* orthorhombic lithium cobalt chromium oxide (Li3Co3Cr2O8) in F222: r2SCAN+U volume 8.9 A^3/atom
* tetragonal intermetallic GdMg4CuAg4 in P4/m: DFT-r2SCAN volume 18.9 A^3/atom
* Nowotny–Juza LiMgAs: r2SCANh volume 19.4 A^3/atom
* hexagonal CaSb2O6 in P63/mcm: DFT-r2SCAN volume 13.6 A^3/atom; vs lab value: CaSb2O6 (P-31m): volume 13.27 Å³/atom (294 K, diffraction)
* orthorhombic cobalt gallium chromium oxide (CoGaCrO4) in Imma: DFT-r2SCAN volume 10.3 A^3/atom
* cubic WC: r2SCAN+rVV10 volume 10.3 A^3/atom; vs lab value: WC (P-6m2): volume 10.38 Å³/atom (diffraction)
* Rb2SrWO5 in Cmcm: DFT-PBEsol volume 17.6 A^3/atom
* Mn7V4O16(OH)3 in P63mc: r2SCAN+U+rVV10 volume 11.7 A^3/atom
* Ac2ZnZrO6 in R-3: DFT-HSE06 volume 13.8 A^3/atom
* VTcCl6 in P-1: r2SCAN+U volume 23.9 A^3/atom
* B2 GdMg in Pm-3m: DFT-PBE volume 28.2 A^3/atom; vs lab value: volume 27.96 Å³/atom (diffraction)
* orthorhombic yttrium telluride (Y2Te3) in Fddd: DFT-PBE volume 35.4 A^3/atom